First-principles data

## LuC2 (C2/m)
PET-OMat-S (machine-learned potential) results
bulk modulus B: 112 GPa

## C3N2NbZr4 (R-3m)
SevenNet-0 (machine-learned potential) results
bulk modulus B: 260 GPa

## Al6MoO12 (R-3)
PET-OMAD-S (machine-learned potential) results
bulk modulus B: 222 GPa

## NiSn (C2/m)
r2SCAN results
bulk modulus B: 129 GPa

## Pb4Se2SnTe3 (R-3m)
PET-OMat-S (machine-learned potential) results
bulk modulus B: 40 GPa

## Ag7Mn (I4/mmm)
SevenNet-0 (machine-learned potential) results
remark: doubtful
bulk modulus B: 92 GPa

## IrMoNb2O8 (Imm2)
PET-OMat-S (machine-learned potential) results
bulk modulus B: 203 GPa

## CdFe8 (I4/mmm)
PET-OMat-S (machine-learned potential) results
bulk modulus B: 126 GPa

## Cu3Se2 (R32), in the Pd3Se2 lattice
PBEsol results
bulk modulus B: 37 GPa

## ordered Sn0.5Ge0.5Se0.5Te0.5 (Pmmm)
PBEsol results
bulk modulus B: 55 GPa

## PbSn4Te5 (R-3m)
PET-MAD-S 1.6 (machine-learned potential) results
bulk modulus B: 38 GPa

## F2HK (P63/mmc), in the TlHF2 lattice
Hartree-Fock results
bulk modulus B: 5 GPa
experiment: unstrained F2HK (I4/mcm): bulk modulus 25.1 GPa (powder)

## Rh2CoPb (I4/mmm)
PBEsol results
bulk modulus B: 193 GPa

## ordered Zr0.8Ti0.2S (C2/m)
SevenNet-0 (machine-learned potential) results
bulk modulus B: 110 GPa

## InLaN8Sc6 (C2/m)
PET-OMat-S+D3(BJ) (machine-learned potential) results
bulk modulus B: 179 GPa

## Mn2Ni5Pd3 (P4/mmm)
MACE-MPA-0 (machine-learned potential) results
bulk modulus B: 148 GPa

## Ir13Mn3 (Amm2)
PBEsol results
remark: not the ground state
bulk modulus B: 311 GPa

## ordered HfRhSb0.75As0.25 (P-43m)
SevenNet-l3i5 (machine-learned potential) results
bulk modulus B: 144 GPa

## Sn2Ta3Zr (Fmm2)
PET-OMAD-S (machine-learned potential) results
bulk modulus B: 149 GPa

## La2Ru3CoAl4 (P-4m2), on the lattice of La2Ru3CoGa4
r2SCAN results
bulk modulus B: 112 GPa

## As4CdGeIn2 (I-42m)
MACE-MPA-0 (machine-learned potential) results
bulk modulus B: 52 GPa

## Co2MgTa (Fm-3m), in the MgTaRu2 lattice
MACE-MPA-0 (machine-learned potential) results
bulk modulus B: 101 GPa

## Mo5NbTa2 (I4/mmm)
PET-MAD-S 1.6 (machine-learned potential) results
bulk modulus B: 172 GPa

## B2 PdAl (Pm-3m), on the lattice of PdGa
PBEsol results
bulk modulus B: 156 GPa